{"formula": "monoclinic LaYbH₂O₄", "sg": "No. 6", "xc": "PET-OMat-S (machine-learned potential)", "volume [Å^3/atom]": 12.0}
{"formula": "Mo2WGe2", "sg": "P4/mbm", "xc": "DFT (PBEsol)", "density of states N(E) averaged over approximately E_F ± 0.2 eV [states/eV per atom]": 0.774, "shear modulus (VRH average) [GPa]": 80.33, "Hill-averaged Young's modulus [GPa]": 216.1, "elastic modulus C11 [GPa]": 306.4, "elastic modulus C12 [GPa]": 218.7, "elastic modulus C13 [GPa]": 181.1}
{"formula": "orthorhombic Cr₂MoCo₅", "sg": "No. 65", "xc": "DFT (PBEsol)", "volume [Å^3/atom]": 10.9}
{"formula": "tetragonal RuMo₂SiN₂", "sg": "No. 99", "xc": "r²SCAN+rVV10", "remark": "doubtful: it includes the strain energy of another functional's geometry", "heat of formation [eV per atom]": -0.31}
{"formula": "orthorhombic BaPbTi₂O₆", "sg": "No. 38", "case": "uniaxially strained by +0.8% along [010]", "xc": "SCAN", "volume [Å^3/atom]": 12.7}
{"formula": "monoclinic Bi₃Se₂S₂", "sg": "No. 12", "xc": "PET-OMat-S (machine-learned potential)", "volume [Å^3/atom]": 31.0}
{"formula": "tetragonal Ba₂CuSi₂O₇", "sg": "No. 113", "xc": "DFT (PBEsol)", "highest spin moment of any atom [μB]": 0.615}
{"formula": "1T-Nb₂CS₂", "case": "external pressure of 1 GPa", "xc": "r²SCAN+D3(BJ)", "volume [Å^3/atom]": 15.7, "observed": "Nb2CS2 (P-3m1) at ambient pressure: volume 15.82 Å³/atom (diffraction)"}
{"formula": "hexagonal Hf₃Pd₂In₃", "sg": "No. 189", "xc": "PET-MAD-S 1.6 (machine-learned potential)", "bulk modulus K [GPa]": 114}
{"formula": "Mn3Al3SiGe2", "sg": "Amm2", "xc": "DFT (PBEsol)", "relative energy vs. Fmm2 ordering [meV/atom]": 0.034}
{"formula": "cubic PuMg₂", "sg": "No. 227", "xc": "DFT (PBEsol)", "elastic modulus C44 [GPa]": 17.82, "highest spin moment of any atom [μB]": 5.489, "polycrystalline Poisson's ratio ν (Hill average)": 0.269, "polycrystalline longitudinal sound velocity [km s⁻¹]": 3.169, "transverse elastic wave velocity in the polycrystal [km s⁻¹]": 1.781, "elastic-constant Debye temperature T_D [K]": 202.9}
{"formula": "monoclinic Be₂Si₂PAs₃", "sg": "No. 5", "xc": "r2SCAN meta-GGA", "electron effective mass [m_e]": 0.39}
{"formula": "tetragonal Mg₂AgAlTe₄", "sg": "No. 121", "case": "-1% (100) biaxial strain", "xc": "r2SCAN meta-GGA", "volume [Å^3/atom]": 32.0}
{"formula": "rhombohedral Rh₂RuAl₄", "sg": "No. 160", "case": "-1% (0001) biaxial strain", "xc": "HISS", "ΔE vs. the undeformed cell [meV/atom]": 2.965, "mean biaxial stress (tension positive) [GPa]": -3.433}
{"formula": "monoclinic La₂Cu₂Au₃", "sg": "No. 12", "xc": "r2SCAN meta-GGA", "volume [Å^3/atom]": 20.9}
{"formula": "CdSc2SnO6", "sg": "R3", "case": "on the lattice of MgSc2SnO6", "xc": "GW (G0W0@r²SCAN)", "theoretical E_gap [eV]": 4.82}
{"formula": "orthorhombic Ba₂RhPdSn₄", "sg": "No. 38", "xc": "PET-OMat-S (machine-learned potential)", "volume [Å^3/atom]": 27.9}
{"formula": "La8Sb3As2S3", "sg": "C2/m", "case": "+1% uniaxial strain along [001]", "xc": "HSE06 hybrid DFT", "density of states N(E) averaged over approximately E_F ± 0.4 eV [states/eV per atom]": 0.302, "ΔE vs. the undeformed cell [meV/atom]": 0.791, "uniaxial tensile stress (negative in compression) [GPa]": 0.846}
{"formula": "Ti4W5", "sg": "I4/mmm", "case": "+3.6% uniaxial strain along [100]", "xc": "PET-MAD-S 1.6 (machine-learned potential)", "volume [Å^3/atom]": 16.4}
{"formula": "Ni3CdAl2", "sg": "P4/mmm", "xc": "PET-OMat-S (machine-learned potential)", "minimum optical phonon frequency ω_min at the Γ point (imaginary modes negative) [cm⁻¹]": 95.93}
{"formula": "rhombohedral LaPt₄AuGa₂", "sg": "No. 166", "case": "at the lattice parameters of LaPt₄CuGa₂", "xc": "r2SCAN meta-GGA", "nearest-neighbor distance averaged over all atoms [Å]": 2.636, "average distance from the Au site to its 8 nearest neighbors [Å]": 2.721}
{"formula": "hexagonal PtCoAl", "sg": "No. 194", "xc": "EAM (force field)", "elastic-constant Debye temperature T_D [K]": 196.3}
{"formula": "trigonal Tl₂LiTiCl₆", "sg": "No. 164", "xc": "r2SCAN meta-GGA", "volume [Å^3/atom]": 25.4}
{"formula": "cubic Hf₆AlGaN", "sg": "No. 216", "case": "at the lattice parameters of Hf₆InGaN", "xc": "HSE06 hybrid DFT", "density of states N(E) averaged over approximately E_F ± 0.2 eV [states/eV per atom]": 0.618}